Calculated properties

geikielite (MgTiO3) [R-3] | rigid-ion Morse (force field) | volume 10.6 Å³ per atom; vs measured: volume = 10.25 Å³/atom (diffraction)
AuNi2 [I4/mmm], spins ferromagnetic | PBE | volume 13.4 Å³ per atom
WMo₂CrN₄ [P3̄m1] | PBE | a 2.838 angstrom | cell length c 11.13 angstrom | density 10.34 g/cm^3 | nearest-neighbor distance averaged over all atoms 2.134 angstrom
SiC₃ [Pmm2], at 8 GPa | PBE+D3(BJ) | electronic density of states near the Fermi level (within about 0.2 eV) 0.071 states/eV per atom
Sn₂Ge₂SSe₃ [R3̄m], +2.4% (0001) biaxial strain | HSEsol | calculated energy gap 0.00 eV
YGaTl [P6̄2m] | SevenNet-l3i5 (machine-learned potential) | E_form -0.41 eV atom⁻¹
Ba3Fe2O6 [I4/mmm] | PBE+U | E_form -2.48 eV atom⁻¹
HfTiI₈ [P2] | PBE0 | calculated energy gap 2.55 eV
RuIrCuNi [P4mm] | SevenNet-l3i5 (machine-learned potential) (remark: without LO-TO splitting) | highest-frequency Γ mode without LO–TO splitting 314 cm^-1
MnFePtNi [Pmm2], +3% biaxial strain in the (010) plane, other dimensions held | PET-OMat-S (machine-learned potential) | strain energy per atom 21.81 meV atom⁻¹ | average of the two in-plane principal stresses (tension taken as positive) 8.785 GPa
TiW₄ [Fmmm], -1.6% (001) biaxial strain | EAM (force field) | strain energy per atom 13.34 meV atom⁻¹ | average of the two in-plane principal stresses (tension taken as positive) -8.508 GPa
Hf₂MoCN₂ [P3m1], -1.5% (0001) biaxial strain | PBEsol | a 3.124 angstrom | cell length c 7.763 angstrom | density 12.47 g/cm^3 | nearest-neighbor distance averaged over all atoms 2.173 angstrom | shortest bond length from N to its first coordination sphere 2.150 angstrom | longest N bond length in the first coordination shell 2.295 angstrom
BiSbTe₃, 2D slab | LDA | valence band maximum below the vacuum level 5.30 eV
TiNbGeSi₃ [C2], uniaxial strain ε = +0.5% along [100] | r2SCAN (remark: doubtful: it includes the strain energy of another functional's geometry) | strain energy per atom -0.561 meV atom⁻¹
Ga₂B₃P₅ [Imm2], uniaxial strain ε = -1.2% along [001] | PBEsol | volume 14.5 Å³ per atom
La₃Re₂O₁₀ [C2/m], -2.25% (001) biaxial strain | PBE | spin polarization near the Fermi level 7.88 % | maximum site-projected spin moment 0.198 Bohr magnetons | strain energy per atom 8.267 meV atom⁻¹ | average of the two in-plane principal stresses (tension taken as positive) -4.205 GPa